Crystal & Space group & System & Method & Remark & Result & measured \\
\hline
AlB2-type holmium diboride & - & - & optB86b-vdW & - & formation enthalpy -0.7 eV atom⁻¹ & - \\
Mn$_{3}$S$_{12}$Sb$_{4}$Sm$_{2}$ & No. 12 & using the r²SCAN-relaxed structure & HISS & 4f levels left out & calculated band gap E$_{g}$ 2.0 eV & optical gap 1.5 eV \\
full-Heusler Co$_{2}$GeMn & - & - & r²SCAN+D3 & - & Co spin moment 1.04 μ_B; Mn spin moment 3.15 μ_B & ordered moment 0.75 μB (for Co, spin moment, neutron scattering), ordered moment 3.25 μB (for Mn, XMCD) \\
ClO$_{3}$PbV & No. 62 & - & rVV10 & - & formation enthalpy -2.1 eV atom⁻¹ & - \\
Pr2Te4O11 & C2/c & - & BLYP & - & a-axis length 13.102 Å; unit cell dimension b 5.420 Å; lattice parameter c 17.250 Å; unit cell parameter beta 103.24 deg & - \\
B20 chromium monosilicide & - & - & revPBE+D3 & - & magnetization M 0.0 μB per atom & - \\
H-form tetraphosphorus decaoxide & - & - & DFT-r2SCAN & - & formation enthalpy -2.1 eV atom⁻¹ & formation enthalpy -2984 kJ/mol, or -2.2091 eV/atom (hexagonal, 298.15 K, relative to white P) \\
rock-salt RbF & Fm-3m & - & DFT-PBEsol & without LO-TO splitting & top zone-centre optical mode 147 cm^-1 & highest zone-centre phonon 156 cm⁻¹ (far-infrared reflection) \\
ZnWO4 & P2/c & - & DFT (LDA) & - & static dielectric constant κ 18 & static permittivity 15 (microwave permittivity) \\
ytterbium hexaboride & No. 221 & - & rev-vdW-DF2 & - & a-axis length 4.109 Å & a = 4.148 Å (polycrystal) \\
tin selenohypodiphosphate & No. 14 & at the r2SCAN+rVV10 geometry & an optimally tuned hybrid with spin-orbit coupling & - & calculated minimum direct energy gap 1.98 eV & band gap 1.73 eV (single crystal) \\
Pt$_{3}$Ta & No. 11 & - & DFT (LDA) & - & a-axis length 4.840 Å; unit cell dimension b 5.505 Å; lattice parameter c 9.220 Å; unit cell parameter beta 100.61 deg & - \\
monazite-type strontium selenate & - & - & HSE06+D3 & - & a-axis length 6.828 Å; unit cell dimension b 7.295 Å; lattice parameter c 8.593 Å; unit cell parameter beta 127.10 deg & b = 7.34 Å (single crystal, single-crystal X-ray diffraction, on the paper's own axes) \\
potassium hexafluoroyttrate & No. 14 & - & DFT-PBEsol & - & volume 18 Å³ per atom & - \\
rock-salt EuS & Fm-3m & - & optB86b-vdW & - & polycrystalline shear modulus G 42.4 GPa; aggregate Young's modulus 102 GPa; Poisson's ratio (polycrystalline average) 0.208; C$_{11}$ 158 GPa; C$_{12}$ 9.0 GPa; C$_{13}$ 9.0 GPa & C11 131 GPa (cubic, 77 K), C12 11 GPa (ultrasonic velocity) \\
GeNa$_{2}$S$_{4}$Sr & No. 161 & - & DFT-r2SCAN & - & a-axis length 23.698 Å; lattice parameter c 6.956 Å & a = 23.543, c = 6.946 Å (296 K, diffraction) \\
WCl4 & C2/m & - & r²SCAN+D3 & - & volume 23 Å³ per atom & - \\
celestine (SrSO4) & Pnma & - & LAK & - & a-axis length 8.386 Å; unit cell dimension b 5.354 Å; lattice parameter c 6.890 Å & a = 8.354, b = 5.346, c = 6.867 Å (diffraction, on the paper's own axes) \\
Cu3Au-type PbPd$_{3}$ & - & - & DFT-HSE06 & - & volume 17 Å³ per atom & volume 16.16 Å³/atom (diffraction) \\
NiO & Fm-3m & - & MS2 & - & volume 9 Å³ per atom & volume 9.08 Å³/atom (diffraction) \\
Ag7AsS6 & P213 & - & HSE06+D3 & - & calculated band gap E$_{g}$ 1.6 eV & - \\
hcp zinc & No. 194 & - & OFR2 & - & a-axis length 2.579 Å; lattice parameter c 4.935 Å & a = 2.665, c = 4.947 Å (293 K) \\
rock-salt silver(I) chloride & - & - & vdW-DF2 & - & formation enthalpy -0.7 eV atom⁻¹ & formation enthalpy -127 kJ/mol (cubic, 298 K) \\
potassium trihydrogen selenite & No. 60 & - & revTPSS & - & formation enthalpy -1.0 eV atom⁻¹ & formation enthalpy -1329.1 kJ/mol (polycrystal, 298.15 K, solution calorimetry) \\